DFT results

trigonal zinc(II) oxide in P3m1, #156
functional: r²SCAN+D3(BJ)
volume: 11.7 Å³ per atom
observed: ZnO (P63mc): volume 11.90 Å³/atom (293 K, diffraction)

rhombohedral K2LuTlI6 in R3, #146
functional: DFT (r2SCAN)
volume: 46.7 Å³ per atom

monoclinic Na2HgSnSSe3 in Cm, #8
functional: DFT (r2SCAN)
volume: 29.7 Å³ per atom

LiCa2NS in P4/mmm
functional: DFT (r2SCAN)
volume: 17.7 Å³ per atom

tetragonal Ca2SSe in P4/mmm, #123
functional: PET-MAD-S 1.6+D3(BJ) (machine-learned potential)
volume: 24.2 Å³ per atom

θ-manganese mononitride in I4/mmm, #139, +1.5% uniaxial strain along [110]
functional: DFT-PBEsol
volume: 8.6 Å³ per atom

Cd2Al2Se3Te2 in P-3m1
functional: r²SCAN+D3(BJ)
volume: 27.1 Å³ per atom

tetragonal Cs2ZnF5 in P4/mmm, #123
functional: DFT (LDA)
volume: 19.3 Å³ per atom

Mg2C in Fm-3m
functional: revM06
volume: 13.0 Å³ per atom

orthorhombic Mg3Hf3NiPd5 in Cmm2, #35, at 16 GPa
functional: HSE12s
volume: 15.3 Å³ per atom

ZrTi3S8 in R-3m, at 1.5 GPa
functional: GFN1-xTB (tight binding)
volume: 18.8 Å³ per atom

MgZn3STe3 in Pmm2
functional: SevenNet-0 (machine-learned potential)
volume: 27.9 Å³ per atom

rhombohedral ScHfP2 in R-3m, #166
functional: PET-OMAD-S (machine-learned potential)
volume: 17.6 Å³ per atom

NbSe2I2 in C2/m
functional: r²SCAN+D3(BJ)-ATM+SOC
volume: 30.7 Å³ per atom

BaPbTe2 in R-3m
functional: optB88-vdW
volume: 39.5 Å³ per atom

hexagonal Zn3Al in P-6m2, #187
functional: DFT (LDA)
volume: 14.4 Å³ per atom

rhombohedral InGa4PSb4 in R3m, #160
functional: DFT (r2SCAN)
volume: 28.3 Å³ per atom

trigonal Hf2Ti2SSe7 in P3m1, #156, +1% biaxial strain in the (0001) plane
functional: rVV10
volume: 24.1 Å³ per atom

monoclinic Sr2Ca4Te5Se in C2/m, #12
functional: DFT (r2SCAN)
volume: 33.1 Å³ per atom

monoclinic CsH2N in Cm, #8
functional: vdW-DF2
volume: 19.9 Å³ per atom

rhombohedral InB3N3As in R3m, #160
functional: DFT (r2SCAN)
volume: 10.2 Å³ per atom

tetragonal Be2SnGeP4 in I-4, #82
functional: DFT (r2SCAN)
volume: 18.7 Å³ per atom

cubic polonium dioxide in Fm-3m, #225, +3% biaxial strain in the (001) plane
functional: LDA+SOC
volume: 13.9 Å³ per atom
observed: unstrained PoO2 (Fm-3m): volume 14.93 Å³/atom (diffraction)

tetragonal TiNiRu5 in P4/mmm, #123
functional: DFT-PBEsol
volume: 14.0 Å³ per atom

orthorhombic CuSn4 in Ccce, #68, -2% uniaxial strain along [010]
functional: HISS
volume: 23.5 Å³ per atom

Rb2Li2TeSe in Imma
functional: PBEsol+D3(BJ)
volume: 26.9 Å³ per atom

tetragonal Sr2CuO2F2 in I4/mmm, #139
functional: MACE-MPA-0 (machine-learned potential)
volume: 14.9 Å³ per atom

rhombohedral In3AlTe6 in R3, #146
functional: MACE-MPA-0 (machine-learned potential)
volume: 31.4 Å³ per atom

rhombohedral LiLuTe2 in R-3m, #166
functional: r²SCAN-L
volume: 27.5 Å³ per atom

fluorite-type stannic oxide
functional: DFT-PBEsol
volume: 11.0 Å³ per atom
observed: SnO2 (P42/mnm): volume 11.92 Å³/atom (diffraction)

CuAu-ordered copper indium sulfide in P-4m2, #115, +2% biaxial strain in the (100) plane
functional: hybrid DFT (HSE06)
volume: 22.1 Å³ per atom
observed: unstrained CuInS2 (I-42d): volume 21.22 Å³/atom (diffraction)

HgIn2Te4 in P-42m
functional: mBEEF
volume: 36.9 Å³ per atom
observed: HgIn2Te4 (I-4): volume 33.81 Å³/atom (diffraction)